Simulation summary

- AgTlI2 (I4/mcm), (101) facet, 11.1 Å film: PBEsol calculated smallest direct gap 1.910 eV
- BiScTe3 (R3m), sheet, 1 layer: GW (G0W0@r2SCAN) calculated smallest direct gap 1.002 eV
- rock-salt silver bromide: HSE06@PBE calculated smallest direct gap 3.611 eV [experiment: AgBr (phase not stated): smallest direct gap 4.44 eV (4.2 K, exciton peak plus binding energy, optical absorption)]
- SrLaAuGe (F-43m), (110) facet, 5.3 Å film: BEEF-vdW calculated smallest direct gap 0.595 eV
- Al3PAs2 (P63mc), (10-10) facet, 10.3 Å film: HSE06 calculated smallest direct gap 2.311 eV
- BiSb3Se6 (P21/m), (010) facet, 8.0 Å film: HISS+SOC calculated smallest direct gap 1.791 eV
- Hg2ZnSTe2 (P3m1), (11-20) surface, 8.7 Å film: TASK calculated smallest direct gap 1.624 eV
- In5AsSb4 (Cm), (010) surface, 9.1 Å film: HSE06 calculated smallest direct gap 1.369 eV
- GeSi5 (P21/m), (010) surface, 3.9 Å film, hydrogen-capped: HSE06 calculated smallest direct gap 2.838 eV, surface energy relative to the bulk and H2 molecules 0.125 J/m²
- MgCdZnS3 (P63mc), (10-10) facet, 6.9 Å film: HSE06 calculated smallest direct gap 1.298 eV
- ordered Sn0.25Si0.75 (Pmmn), (100) facet, 8.1 Å film, hydrogen-capped: HSE06 calculated smallest direct gap 1.853 eV
- alpha-lead(II) chloride: HSE06 calculated smallest direct gap 4.257 eV [experiment: band gap 4.88 eV (orthorhombic, 298 K)]
- potassium cyanide (Cc), (010) facet, 8.7 Å film: HSE06 calculated smallest direct gap 6.664 eV
- ordered AlP0.6As0.4 (C2), (100) facet, 13.2 Å film: HISS calculated smallest direct gap 1.501 eV
- Mg2Cd3S2Se3 (Cm), (010) surface, 8.4 Å film: PBEsol+D3(BJ) calculated smallest direct gap 1.989 eV
- pseudobrookite-type Sc2TiO5, (001) facet, 5.0 Å film: PBEsol calculated smallest direct gap 3.213 eV
- Ca2MgAsSb (Cmc21), (100) facet, 8.8 Å film: HSE06 calculated smallest direct gap 1.201 eV
- ordered Ga0.8Al0.2As (Imm2), (100) facet, 8.1 Å film: HSE06@PBE calculated smallest direct gap 1.689 eV [experiment: Ga0.8Al0.2As (alloy, F-43m): band gap 1.76 eV (film, low temperature, -400 mV bias, photocurrent onset)]
- magnesium germanium nitride (I-42d), (110) facet, 5.0 Å film: r2SCAN calculated smallest direct gap 1.962 eV [experiment: MgGeN2 (Pna21): band gap 4.28 eV (film, optical transmittance)]
- YMoN3 (Pmc21), (110) facet, 12.1 Å film: r2SCAN+D3(BJ) calculated smallest direct gap 1.578 eV
- ordered PbSe0.8Te0.2 (Immm), (010) facet, 9.3 Å film: PBEsol calculated smallest direct gap 0.624 eV
- beryllium diphosphide (P41212), (001) facet, 17.0 Å film: HSE06 calculated smallest direct gap 2.283 eV
- Ag2SnTe3 (Cmc21): PBEsol (remark: doubtful: the gap is so narrow that the bands may be crossed or inverted) calculated smallest direct gap 0.059 eV
- MgCd2S2Te (P3m1), (11-20) surface, 6.4 Å film: HSE06 calculated smallest direct gap 2.595 eV
- H2Cd2O3 (P-3m1), sheet, 2 layers: HISS calculated smallest direct gap 3.185 eV
- ordered GaTe0.5Se0.5 (Pnma), sheet, 1 layer: HSE06+D3 calculated smallest direct gap 2.418 eV [experiment: GaTe0.5Se0.5 (alloy, monoclinic, C2/m): band gap 1.8 eV (nanostructure, photoluminescence)]
- Rb2K2CdP2 (R-3m), (11-20) surface, 11.6 Å film: SG4 calculated smallest direct gap 0.557 eV
- HgGeSe (P21/m), (100) facet, 3.9 Å film: HSE06 calculated smallest direct gap 1.717 eV
- Zn5SSe3Te (R3m), (11-20) surface, 8.0 Å film: PBEsol+D3(BJ) calculated smallest direct gap 1.999 eV
- Cu2SnSSe2 (Cmc21), (110) surface, 5.9 Å film: HISS calculated smallest direct gap 1.817 eV
- In5PAs2Sb2 (Imm2), (100) facet, 8.8 Å film: LDA calculated smallest direct gap 0.808 eV
- Cs2In2As2S, (110) film, about 12 Å thick (on the ordered crystal's own axes): HSE06 calculated smallest direct gap 1.853 eV